{"formula": "CdMnO2", "sg": "C2/m", "case": "-0.8% uniaxial strain along [100]", "xc": "PET-OMat-S (machine-learned potential)", "remark": "doubtful", "strain energy [meV/atom]": 0.372, "σ_uniaxial (tensile > 0) [GPa]": -1.132}
{"formula": "rutile TiO2", "sg": "P42/mnm", "xc": "PBE+D3(BJ)-ATM", "lowest optical phonon frequency at Γ (imaginary shown as negative) [cm^-1]": -46.24, "average electronic part of the relative permittivity": 7.836, "long-wavelength refractive index n∞ averaged over polarisation directions": 2.799, "experiment": "electronic permittivity 7 (rutile), refractive index 2.903 (rutile, at 589 nm, higher of two principal indices)"}
{"formula": "cubic In₂MnO₄", "sg": "Fd3̄m", "case": "biaxially strained by -0.75% in the (001) plane", "xc": "PET-OMat-S (machine-learned potential)", "lowest optical phonon frequency at Γ (imaginary shown as negative) [cm^-1]": 78.66}
{"formula": "tetragonal MgTe₂Zn", "sg": "P4̄m2", "case": "biaxially strained by +3% in the (001) plane", "xc": "DFT-PBE", "computed minimum direct energy gap [eV]": 1.265}
{"formula": "orthorhombic Ag₃Bi₂Cu₃", "sg": "Pmm2", "xc": "DFT-PBE", "longest Ag bond length in the first coordination shell [angstrom]": 3.330}
{"formula": "monoclinic O₅TaV", "sg": "Pm", "case": "P = 3 GPa", "xc": "DFT-r2SCAN", "remark": "doubtful", "electron band mass [m_e]": 1.45}
{"formula": "AgNO2", "sg": "Imm2", "case": "+1.2% uniaxial strain along [100]", "xc": "DFT (LDA)", "remark": "without LO-TO splitting", "highest phonon wavenumber at q = 0 (without LO–TO splitting) [cm^-1]": 1304}
{"formula": "monoclinic Cr₈Mg₃NiO₁₆", "sg": "Cm", "xc": "PBE+U", "cell volume per atom [A^3/atom]": 10.8}
{"formula": "TiW3", "sg": "C2/m", "case": "-1% uniaxial strain along [010]", "xc": "DFT-r2SCAN", "longest W bond length in the first coordination shell [angstrom]": 3.201, "average transverse strain [%]": 0.345}
{"formula": "tetragonal MnO₂", "sg": "P4₂nm", "case": "+0.5% uniaxial deformation along [110]", "xc": "DFT-PBE", "cell volume per atom [A^3/atom]": 9.4, "experiment": "unstrained MnO2 (P42/mnm): volume 9.25 Å³/atom (diffraction)"}
{"formula": "tetragonal O₂Sn", "sg": "P4₂/nmc", "xc": "DFT (LDA)", "computed minimum direct energy gap [eV]": 0.960, "experiment": "O2Sn (P42/mnm): band gap 3.6 eV (bulk)"}
{"formula": "monoclinic Al₃Cd₂GaS₈", "sg": "C2", "case": "biaxially strained by +3% in the (010) plane", "xc": "PET-OMAD-S (machine-learned potential)", "cell volume per atom [A^3/atom]": 22.6}
{"formula": "rhombohedral Pb₄S₃Se", "sg": "R3̄m", "case": "biaxially strained by -2% in the (0001) plane", "xc": "optB88-vdW", "cell volume per atom [A^3/atom]": 27.7}
{"formula": "orthorhombic AlInNSb", "sg": "Pmm2", "xc": "MACE-MPA-0 (machine-learned potential)", "remark": "doubtful: it relaxed to a cell whose proportions differ from the given one's by over 8%; without LO-TO splitting", "highest phonon wavenumber at q = 0 (without LO–TO splitting) [cm^-1]": 657}
{"formula": "GeSe₄Sn", "case": "two-dimensional (2D) nanosheet, lattice fixed to that of ZrSnSe₄", "xc": "DFT-PBEsol", "remark": "doubtful: the gap is so narrow that the bands may be crossed or inverted", "computed minimum direct energy gap [eV]": 0.525}
{"formula": "rhombohedral Al₂AsSb", "sg": "R3m", "xc": "GW (G0W0 from PBE)", "computed E_gap [eV]": 1.39}
{"formula": "monoclinic C₂Ge₄Si₅Sn", "sg": "Cm", "case": "+1.6% uniaxial deformation along [100]", "xc": "DFT-PBE", "density of states N(E) averaged over approximately EF ± 0.4 eV [states/eV per atom]": 0.071, "strain energy [meV/atom]": 1.864, "σ_uniaxial (tensile > 0) [GPa]": 2.054}
{"formula": "AlSb", "sg": "F-43m", "case": "+3% biaxial strain in the (001) plane", "xc": "DFT (LDA)", "crystallographic density Dx [g/cm^3]": 4.176, "average nearest-neighbor distance [angstrom]": 2.680, "shortest Al–neighbor distance in the first coordination shell [angstrom]": 2.680, "longest Al bond length in the first coordination shell [angstrom]": 2.680, "relative change in the (001) interplanar spacing [%]": -3.129, "experiment": "unstrained AlSb (cubic, F-43m): density 4.26 g/cm³ (298 K)"}
{"formula": "CoRu", "sg": "Pm-3m", "case": "on the lattice of CoFe", "xc": "TPSS", "total magnetic moment per atom [Bohr magnetons per atom]": 0.74}
{"formula": "monoclinic GeN₂OSi", "sg": "P2₁", "case": "biaxially strained by +0.75% in the (010) plane", "xc": "DFT-PBEsol", "computed minimum direct energy gap [eV]": 3.697}
{"formula": "cubic Ni", "sg": "Im3̄m", "xc": "DFT-PBEsol", "density of states N(E) averaged over approximately EF ± 0.2 eV [states/eV per atom]": 1.672, "mean Fermi speed [10⁵ m/s]": 2.652, "spin polarization near the Fermi level [%]": -62.43, "maximum local spin moment [Bohr magnetons]": 0.551, "experiment": "Ni (Fm-3m): ordered moment 0.62 μB (for Ni, neutron scattering)"}
{"formula": "monoclinic MgO₆Zn₅", "sg": "Cm", "xc": "MACE-MPA-0+D3(BJ) (machine-learned potential)", "cell volume per atom [A^3/atom]": 12.1}
{"formula": "cubic perovskite Cl₃KPb", "xc": "SCAN", "electron band mass [m_e]": 0.27}
{"formula": "tetragonal B₂NP", "sg": "P4̄m2", "case": "biaxially strained by -0.8% in the (001) plane", "xc": "PBE+D3", "computed minimum direct energy gap [eV]": 0.530}
{"formula": "rhombohedral CSi₁₃", "sg": "R3", "xc": "HSE03", "computed minimum direct energy gap [eV]": 1.784}
{"formula": "tetragonal Ge₂Si", "sg": "I4̄m2", "case": "(001) biaxial strain, ε∥ = +2%, ε⊥ = 0", "xc": "Tersoff (force field)", "remark": "without LO-TO splitting", "highest phonon wavenumber at q = 0 (without LO–TO splitting) [cm^-1]": 423}
{"formula": "orthorhombic Cu₂GeMg₂O₈Si", "sg": "Imm2", "case": "biaxially strained by +3.6% in the (100) plane", "xc": "MACE-MPA-0 (machine-learned potential)", "cell volume per atom [A^3/atom]": 10.7}
{"formula": "hexagonal AsKSn", "sg": "P6₃mc", "xc": "PET-OMAD-S+D3(BJ) (machine-learned potential)", "isotropic shear modulus μ (Hill approximation) [GPa]": 18.62, "Young's modulus (Voigt–Reuss–Hill average) [GPa]": 46.73, "elastic stiffness coefficient c11 [GPa]": 57.01, "elastic stiffness coefficient c12 [GPa]": 20.96, "elastic stiffness coefficient c13 [GPa]": 21.27, "elastic stiffness coefficient c33 [GPa]": 45.98}
{"formula": "trigonal Hg₂SSe", "sg": "P3m1", "case": "biaxially strained by +2.4% in the (0001) plane", "xc": "DFT-PBE", "strain energy [meV/atom]": 8.126, "average in-plane stress (tensile positive) [GPa]": 1.846}
{"formula": "orthorhombic FeLi₃N₂", "sg": "Ibam", "case": "-1% uniaxial deformation along [010]", "xc": "DFT-PBEsol", "a [angstrom]": 4.756, "b-axis length [angstrom]": 9.305, "c lattice constant [angstrom]": 4.616, "crystallographic density Dx [g/cm^3]": 3.404, "average nearest-neighbor distance [angstrom]": 1.970, "shortest N–neighbor distance in the first coordination shell [angstrom]": 1.885, "experiment": "FeLi3N2 (Ibam): a = 4.872, b = 9.677, c = 4.792 Å (powder, X-ray diffraction, on the paper's own axes)"}
{"formula": "orthorhombic CO₆Si₂", "sg": "C222", "xc": "RPBE", "remark": "doubtful: it includes the strain energy of another functional's geometry", "formation energy per atom [eV/atom]": -1.76}
{"formula": "Cu2NiSn", "sg": "F-43m", "xc": "DFT-PBEsol", "formation energy per atom [eV/atom]": -0.08, "experiment": "Cu2NiSn (alloy, Fm-3m): formation enthalpy -56.39 kJ/mol (298 K, tin solution drop calorimetry)"}